First-principles data

Calculations on SnHfS₂Se₂ [#8] (-3% uniaxial strain along [001]) with r²SCAN+D3(BJ) yield a lowest zone-center optical phonon frequency (negative if imaginary) of 52.50 1/cm.

With BEEF-vdW, we obtain for dicopper antimonide (Cu₂Sb) [#225] a volume per atom of 19.3 A^3/atom. In the lab, Cu2Sb (P4/nmm) shows a volume of 16.28 Å³/atom (diffraction).

Calculations on Cu₂MgGeSe₄ [#121] (+3% uniaxial strain along [001]) with PET-OMat-S (machine-learned potential) yield a volume per atom of 23.5 A^3/atom.

Calculations on Ca₂SeF₂ [#69] with PBEsol yield a computed band gap of 2.68 eV.

With LDA, we obtain for KLiSe [P4/nmm] a computed band gap of 2.71 eV.

Calculations on Cd₃S₂Te [#160] with r2SCAN yield a mass per unit volume of 5.146 g cm⁻³, an average nearest-neighbor distance of 2.591 Å, a lattice parameter a of 4.319 Å, a c of 31.70 Å and an average distance from the Cd site to its 4 nearest neighbors of 2.650 Å.

Calculations on Pb2SeS3 [Pm] with PBEsol yield a CBM effective mass of 0.53 mₑ.

Calculations on LiMgAuSe2 [Pccm] with PBEsol yield a B0 of 30 GPa.

Calculations on Sr2MgZn [R3m] with PET-OMat-S (machine-learned potential) (remark: without LO-TO splitting) yield a highest Γ-point phonon frequency of 240 1/cm.

Calculations on cesium zirconium chloride (Cs₂ZrCl₆) [#164] (+1.5% uniaxial strain along [1-100], other dimensions held) with MS1 yield an energy relative to the unstrained structure of 0.290 meV per atom and a uniaxial normal stress (compression negative) of 0.353 GPa.

Calculations on Ga3AlN4 [R3m] (+1.6% uniaxial strain along [11-20]) with r2SCAN (remark: without LO-TO splitting) yield a highest Γ-point phonon frequency of 781 1/cm.

Calculations on Ge₂BiSbSe₆ [#146] with r²SCAN+D3(BJ) yield a volume per atom of 27.3 A^3/atom.

With r2SCAN, we obtain for Cu₂Pd [#164] a volume per atom of 12.8 A^3/atom.

With PET-OMat-S+D3(BJ) (machine-learned potential), we obtain for CaTc2O8 [P-3m1] a lowest zone-center optical phonon frequency (negative if imaginary) of 81.59 1/cm.

With WC, we obtain for ZnLiCsSe₂ [#119] a lowest zone-center optical phonon frequency (negative if imaginary) of 58.51 1/cm.

Calculations on AlPS2TeSe [P1] (1 + 1 superlattice) with PET-OMAD-S (machine-learned potential) yield a Debye characteristic temperature from elastic data of 204.4 K.

With r²SCAN+D3(BJ), we obtain for TiZr₃C [#221] a ΔHf of -0.29 eV per atom.

Calculations on LiNaGeF₆ [#149] with PET-MAD-S 1.6 (machine-learned potential) yield a Voigt–Reuss–Hill shear modulus of 23.20 GPa, an aggregate Young's modulus Y (VRH) of 58.09 GPa, a single-crystal elastic constant C11 of 83.32 GPa, a single-crystal elastic constant C12 of 29.55 GPa, a single-crystal elastic constant C13 of 21.34 GPa and a single-crystal elastic constant C33 of 52.06 GPa.

Calculations on silver diphosphide (AgP₂) [#14] (+2% biaxial strain in the (100) plane, other dimensions held) with MS2 yield a computed minimum direct band gap of 0.978 eV.

Calculations on Mg₅Se₂STe₂ [#8] with DD-RSH-CAM yield a computed band gap of 3.28 eV.

Calculations on ordered MgS₀.₆Te₀.₄ [#119] with MACE-MPA-0 (machine-learned potential) yield a lowest zone-center optical phonon frequency (negative if imaginary) of 40.84 1/cm.

Calculations on CaBaGe₂O₆ [#225] with SCAN yield a CBM effective mass of 0.13 mₑ.

Calculations on Sr2ThCu2S5 [C2/m] with PBEsol yield a hole eff. mass (directional harmonic avg.) of 0.639 mₑ, a Voigt–Reuss–Hill shear modulus of 28.55 GPa, an aggregate Young's modulus Y (VRH) of 72.86 GPa, a Poisson's ratio (Hill) of 0.276 and a longitudinal sound speed in the polycrystalline material of 4.143 km s⁻¹.

With PET-OMat-S (machine-learned potential), we obtain for ZnSnS2 [C2/m] a B0 of 45 GPa.